Q: What does DFT (PBE) give for cubic perovskite potassium trifluoronickelate?
A: The a-axis lattice constant is 4.057 Å.
Experiment gives it a = 4.013 Å (perovskite, 298 K, X-ray powder diffraction).

Task: estimate the r2SCAN meta-GGA result for RbYS2 (R-3m).
Answer: computed electronic band gap 2.74 eV
In experiments on RbYS2 (R-3m), the band gap is 4.04 eV (doped, band edge in photoluminescence excitation).

Task: estimate the RPBE result for VCo2Sn (Fm-3m).
Answer: net spin moment 0.75 μB/atom
Experiment gives it a saturation moment per atom of 0.302 μB (L2_1 Heusler).

Task: estimate the DFT (PBEsol) result for the (110) facet of tetrataenite (NiFe) (14.0 Å thick layer).
Answer: net spin moment 1.62 μB/atom

Task: estimate the DFT (PBEsol) result for InAl3As4 (Cm).
Answer: computed minimum direct energy gap 1.161 eV

Q: What does MACE-MPA-0 (machine-learned potential) give for Mg_Al in Ga2AlP2As (P3m1) (on 1 of 4 sublattice sites)?
A: The substitutional energy is 0.62 eV.

Q: What does r2SCAN meta-GGA give for F substituting for O in CaSeO4 (I41/a) (1 in 16)?
A: The c is 11.60 Å, the mean shortest interatomic distance from the doping site is 2.207 Å and the change in average atomic volume is 2.090 %.

Task: estimate the DFT (PBEsol) result for Y2TaNbO8 (C2).
Answer: volume 12.1 Å^3/atom

Q: What does HSE06@PBE give for monoclinic caustic soda(010) (5.1 Å thick layer)?
A: The electron affinity (EA) is 1.55 eV.

Task: estimate the DFT (PBE) result for a freestanding sheet of Sb4Se3Te3 (Pm) (2-layer) (remark: doubtful).
Answer: electron affinity (EA) 4.57 eV

Q: What does PET-MAD-S 1.6 (machine-learned potential) give for Ti_Nb in NbNiSi (F-43m) (on 1 of 8 sublattice sites)?
A: The substitutional energy is -1.45 eV.

Task: estimate the PBE+D3(BJ) result for S_Br in Al2Se2ClBr (Pmm2) (at a (001) biaxial strain of -1.2% (ordered structure's axes), site fraction 1/4).
Answer: substitutional energy 1.28 eV

Q: What does DFT (PBEsol) give for Sb_Te (site 4 of 4) in a sheet of Ga3Te2Se (dopant: Sb, 25%)?
A: The a-axis lattice constant is 3.918 Å, the unit-cell edge length b is 22.53 Å, the height difference Δz between the highest and lowest atoms is 5.541 Å, the doped-site bond distance d_avg, averaged over the 3 nearest neighbours is 2.660 Å and the areal strain based on area per atom is -3.190 %.

Q: What does DFT (PBEsol) give for SrGa2Al2(010) (Imm2) (6.7 Å thick layer)?
A: The DOS near E_F (about ±0.2 eV) is 0.523 states/eV per atom.

Task: estimate the DFT (PBEsol) result for In4As2PSb (I-4).
Answer: maximum zone-centre phonon frequency ω_max of the modelled cell 290.9 cm-1 and energy of mixing ΔE_mix (reference states: In4P3Sb and In4As3Sb, both in space group I-42m) 3.188 meV per atom

Task: estimate the r²SCAN+rVV10 result for a (110)-cut slab of SrCd (thickness ≈ 11 Å).
Answer: work function Φ 2.95 eV